LaScAg₂Cd₂Sb₄ (space group P3m1, No. 156)
functional: HSE06
average volume per atom: 26.9 Å^3/atom

magnesium orthosilicate (space group P3̄m1, No. 164), -0.8% (0001) biaxial strain
functional: PET-MAD-S 1.6 (machine-learned potential)
average volume per atom: 10.3 Å^3/atom
experiment: unstrained Mg2SiO4 (Pnma): volume = 10.33 Å³/atom (298 K, diffraction)

Cs₂RbAsF₆ (space group Fm3̄m, No. 225)
functional: N12-SX
average volume per atom: 21.2 Å^3/atom

Zr₆NiGe₂ (space group P6̄2m, No. 189)
functional: r2SCAN
average volume per atom: 19.7 Å^3/atom

BaPdS₂ (space group Cmcm, No. 63), -2% (001) biaxial strain
functional: HSE06
average volume per atom: 25.1 Å^3/atom

PtTaSe4 (space group C2/m)
functional: r2SCAN+rVV10
average volume per atom: 22.9 Å^3/atom

ordered Cs₁.₅Li₁.₅As (space group R3̄m, No. 166)
functional: r2SCAN
average volume per atom: 34.1 Å^3/atom

CsNa2P (space group Fm-3m)
functional: r2SCAN
average volume per atom: 27.2 Å^3/atom

HfTa₂C (space group Cmmm, No. 65), uniaxial strain ∥ [100]: +1%
functional: PBEsol
average volume per atom: 15.8 Å^3/atom

Ti₂PdNi₃Al₂ (space group P3m1, No. 156), uniaxial strain ∥ [11̄00]: -1%
functional: EAM (force field)
average volume per atom: 15.5 Å^3/atom

Be₂CuInTe₄ (space group I4̄2m, No. 121)
functional: r2SCAN
average volume per atom: 26.4 Å^3/atom

OsFeNi₄ (space group Pmmm, No. 47)
functional: PBEsol
average volume per atom: 11.2 Å^3/atom